Computed values

| Compound | Space group | Theory | B0 [GPa] | experiment |
|---|---|---|---|---|
| TaTiSc3 | Pnma, orthorhombic | DFT-r2SCAN | 76 | - |
| CuAu-type InMg | - | r2SCAN+rVV10 | 50 | - |
| high-pressure vanadyl pyrophosphate | - | r2SCAN+U | 73 | - |
| Al3AsS6 | P63 | DFT-r2SCAN | 23 | - |
| La3B15H2 | I4/mmm | DFT-r2SCAN | 145 | - |
| Ag2HgSiTe4 | Pc | DFT-r2SCAN | 42 | - |
| HgIn | R-3m | r2SCAN+rVV10 | 42 | - |
| InBi6Ba7O21 | R-3, rhombohedral | DFT-r2SCAN | 123 | - |
| IrRe4W2 | Cmcm, orthorhombic | DFT-r2SCAN | 361 | - |
| Rb3Ge2Br7 | P21/c | r2SCAN+rVV10 | 15 | - |
| Cu2Li | Fd-3m, cubic | DFT-r2SCAN | 85 | - |
| VTaCu2Ag2Cs2Te8 | P2, monoclinic | r2SCAN+rVV10 | 17 | - |
| Sn2Zn2As3P | C2, monoclinic | r2SCAN+rVV10 | 68 | - |
| MoB2 | R-3m | DFT-r2SCAN | 313 | MoB2 (P6/mmm): bulk modulus = 317 GPa (powder, synchrotron XRD in a diamond anvil cell to 32.1 GPa) |
| Ti2SiN | P6_3/mmc, hexagonal | DFT-r2SCAN | 194 | - |
| LiC5 | Cmmm | DFT-r2SCAN | 151 | - |
| Ag3MgY4 | Im-3m, cubic | DFT-PBEsol | 67 | - |
| InTeBr | P3m1, trigonal | r2SCAN+rVV10 | 20 | - |
| ZnHg3Mg4Li8P8 | P-4, tetragonal | DFT-r2SCAN | 59 | - |
| IrB | F-43m | DFT-r2SCAN | 223 | - |
| Sc6FeInTe | P-6 | DFT-PBEsol | 76 | - |
| TlGaO2 | R32 | r2SCAN+rVV10 | 76 | - |
| PtNi2Fe | P4/mmm, tetragonal | DFT-r2SCAN | 220 | - |
| Ni9O14 | R3, rhombohedral | r2SCAN+U | 200 | - |
| GeAs | Fm-3m | DFT-r2SCAN | 84 | - |
| GaAuLi | P6_3/mmc, hexagonal | DFT-PBEsol | 81 | - |
| Sn4Hf2Ba | I4/mmm, tetragonal | DFT-r2SCAN | 70 | - |
| magnesium antimonide (Mg3Sb2) | I-42d, tetragonal | DFT-r2SCAN | 40 | Mg3Sb2 (trigonal CaAl2Si2-type, P-3m1): bulk modulus = 38 GPa (300 K, equation of state fit to powder XRD) |
| Cu8La3Ca5O16 | P4/mmm, tetragonal | DFT-r2SCAN | 139 | - |
| BiCs4Sb3 | P2_1, monoclinic | DFT-r2SCAN | 11 | - |
| HfSiOTe3 | Cmmm | DFT-r2SCAN | 44 | - |
| Ni2SrAs4 | I4/mmm, tetragonal | DFT-r2SCAN | 82 | - |